Computed values

| crystal | symmetry | case | method | remark | result | measured |
|---|---|---|---|---|---|---|
| Mg₄ZnSTe₃Se | P1 | - | LDA | doubtful: it includes the strain energy of another functional's geometry | alloy formation enthalpy from the P1 parent compounds Mg₄ZnSSe₄ and Mg₄ZnSTe₄ 8.119 meV atom⁻¹ | - |
| FeCo₂B | Pnma | (010) facet, d_slab = 13.0 Å | PBEsol | - | E_surf 3.31 J/m2 | - |
| CsBF₄ | Pnma | (001) facet, d_slab = 11.5 Å | vdW-DF3-opt1 | doubtful: it includes the strain energy of another functional's geometry | E_surf 0.18 J/m2 | - |
| TaSi2 | P3112 | Bi substituting for Ta, 1 in 9 | LAK | - | density of states N(E) averaged over approximately EF ± 0.4 eV 0.289 states/eV per atom | - |
| Zr2ZnIn | P4/mmm | (110) surface, 8.6 Å film | MS-PBEl | - | electron work function 3.67 eV | - |
| Ti₅AlSb₂ | C2/c | - | PBEsol+DMFT | - | maximum long-time d-shell magnetic moment in the paramagnetic phase 0.235 μ_B; maximum short-time (τ = 0) d-shell moment 1.685 μ_B | - |
| Ta₃Nb₂Au | P4/mmm | neutral Nb antisite on the Ta site (next to 4 Au, 4 Nb and 6 Ta), 24-atom host supercell | PBEsol | - | density of states N(E) averaged over approximately EF ± 0.4 eV 0.960 states/eV per atom | - |
| Cs₂LiFeCl₆ | - | (110) film, thickness: approx. 14 Å | HISS | not the ground state | total magnetic moment per atom 0.50 μB per atom | - |
| Ba₃W₂O₉ | R-3c | substitutional Te on the W site, 1/4 substitution | r2SCAN | - | theoretical maximum gap around the Fermi energy 3.886 eV; theoretical occupied-unoccupied gap 3.886 eV | - |
| NaSr₂LaS₄ | P2/m | - | MN15 | - | theoretical maximum gap around the Fermi energy 3.858 eV; theoretical occupied-unoccupied gap 3.858 eV | - |
| Y4PdNi | C2/c | (001) surface, 7.7 Å film | r2SCAN | - | electron work function 3.15 eV | - |
| Ca₄BiTe₂Br | I4/mmm | (100) facet, d_slab = 9.4 Å | rev-vdW-DF2 | - | valence band maximum below the vacuum level 4.18 eV | - |
| Pt5PdSe12 | C2/m | Br substituting for Se (site 4 of 4), 1 in 24 | r2SCAN+D3(BJ) | - | ΔE_sub 0.20 eV | - |
| Zn₂Si₂AsP₃ | C2 | - | PET-OMAD-S (machine-learned potential) | - | atomic volume 19.3 Å³/atom | - |
| ZrMnGe | I4/mmm | - | LDA | - | total magnetic moment per atom 0.91 μB per atom | - |
| Zr3S2Se3Te | - | neutral Zr vacancy (next to 1 S, 4 Se and 1 Te) in a sheet, 27-atom cell | HSE06 | - | distance between the outermost atomic planes 3.520 Å; mean radial displacement of the defect's first coordination shell (positive outward) -0.298 Å; largest displacement magnitude among host-lattice atoms 2.291 Å | - |
| Ti4GaC2S | P-6m2 | (11-20) surface, 4.7 Å film | r2SCAN | - | average nearest-neighbor distance ⟨dNN⟩ 2.171 Å; distance between the top and bottom atomic planes of the slab 3.994 Å; minimum interatomic distance 2.006 Å | - |
| ordered Nb₃Se₀.₅S₀.₅ | Pm-3 | - | LDA | doubtful: it includes the strain energy of another functional's geometry | alloy formation enthalpy from the Pm-3n parent compounds Nb₃S and Nb₃Se 6.668 meV atom⁻¹ | - |
| Ni₅Al | P-62m | (10-10) facet, d_slab = 11.2 Å | r2SCAN | - | E_surf 2.53 J/m2 | - |
| SrPdZnGe2 | I-4m2 | - | HSE06 | doubtful: it includes the strain energy of another functional's geometry | enthalpy of formation -0.61 eV/atom | - |
| SrMg₂InGe | I4mm | - | HSE06 | - | theoretical band gap 0.00 eV | - |
| gupeiite (Fe₃Si) | - | substitutional Hf on the Fe site (next to 4 Fe and 4 Si), 1/24 substitution | r2SCAN | - | ΔE_sub 0.66 eV | - |
| A15 V₃Al | - | substitutional Ge on the Al site, 25% Ge substitution | HSE06 | - | density of states N(E) averaged over approximately EF ± 0.4 eV 0.738 states/eV per atom; spin polarisation in the vicinity of the Fermi level -40.68 %; net magnetic moment of the simulation cell (spin only) 6.652 μ_B; largest local magnetic moment (spin contribution) 0.429 μ_B | - |
| LaNiSi₂ | - | (11-20) film, roughly 8 angstroms thick, using the ordered phase's crystallographic axes | HSE06 | - | electron work function 3.67 eV | - |
| K₂Rh₂SeS₃ | Cm | - | HSE06 | - | enthalpy of formation -0.95 eV/atom | - |
| Ga6Al2N5P3 | Cm | neutral Ga interstitial, 32-atom cell, from the pure elements | HSE06 | doubtful: it includes the strain energy of another functional's geometry | formation enthalpy 4.85 eV | - |
| Ni₃AgSn₃ | Cm | (010) facet, d_slab = 4.1 Å | r2SCAN | - | density of states N(E) averaged over approximately EF ± 0.2 eV 0.753 states/eV per atom | - |
| Mg₂V₂O₇ | C2/c | - | DD-r2SCANH | - | theoretical maximum gap around the Fermi energy 6.231 eV; theoretical occupied-unoccupied gap 6.231 eV | - |
| Fe₂CoB₂ | P4/mbm | (101) facet, d_slab = 7.6 Å | PBEsol | - | average nearest-neighbor distance ⟨dNN⟩ 1.972 Å; distance between the top and bottom atomic planes of the slab 6.825 Å; minimum interatomic distance 1.787 Å | - |
| ilmenite-type ZnSnO₃ | R-3 | (10-11) facet, d_slab = 8.7 Å | PBEsol | - | theoretical band gap 1.29 eV | bulk ZnSnO3 (R-3): optical gap = 3.7 eV (at an unstated temperature, by optical absorption) |
| Y₃PO₃ | P-1 | neutral O-site vacancy (site 3 of 3), 28-atom host supercell | r2SCAN | - | theoretical maximum gap around the Fermi energy 0.975 eV; theoretical occupied-unoccupied gap 0.975 eV | - |
| wadsleyite (Mg₂SiO₄) | Imma | substitutional Sn on the Mg site (site 2 of 3), 1/16 substitution | PBEsol+D3(BJ) | - | theoretical maximum gap around the Fermi energy 2.586 eV; theoretical occupied-unoccupied gap 2.586 eV | undoped Mg2SiO4 (forsterite, Pnma): band gap = 7.8 eV |